{"compound": "CSi3", "space_group": "P-4m2, #115", "method": "GFN1-xTB (tight binding)", "bulk modulus K [GPa]": 129}
{"compound": "TlGaAl2Sb4", "space_group": "P-4m2", "method": "PBE", "bulk modulus K [GPa]": 42}
{"compound": "RbB3C5", "space_group": "Amm2, #38", "method": "SevenNet-l3i5 (machine-learned potential)", "bulk modulus K [GPa]": 85}
{"compound": "PdPtNi", "space_group": "P3m1, #156", "method": "EAM (force field)", "bulk modulus K [GPa]": 213}
{"compound": "CuInSn", "space_group": "P3m1, #156", "method": "SevenNet-l3i5 (machine-learned potential)", "bulk modulus K [GPa]": 54}
{"compound": "PbTaO3", "space_group": "Pm-3m, #221", "method": "LDA", "bulk modulus K [GPa]": 221}
{"compound": "VTaC2", "space_group": "P-6m2, #187", "method": "PBEsol", "bulk modulus K [GPa]": 323}
{"compound": "PdSi", "space_group": "Pmmn, #59", "method": "PBEsol", "bulk modulus K [GPa]": 175}
{"compound": "Al2Cu", "space_group": "P4/mmm", "experiment": "Al2Cu (I4/mcm): bulk modulus 117 GPa (powder, equation of state fit)", "method": "PET-OMat-S (machine-learned potential)", "bulk modulus K [GPa]": 89}
{"compound": "PbSrSn2O6", "space_group": "P4/mmm, #123", "method": "LDA", "bulk modulus K [GPa]": 175}
{"compound": "TaNbC2", "space_group": "P3m1, #156", "method": "PET-MAD-S 1.6 (machine-learned potential)", "bulk modulus K [GPa]": 238}
{"compound": "Sn2GeSiO8", "space_group": "C2, #5", "method": "SevenNet-0 (machine-learned potential)", "bulk modulus K [GPa]": 10}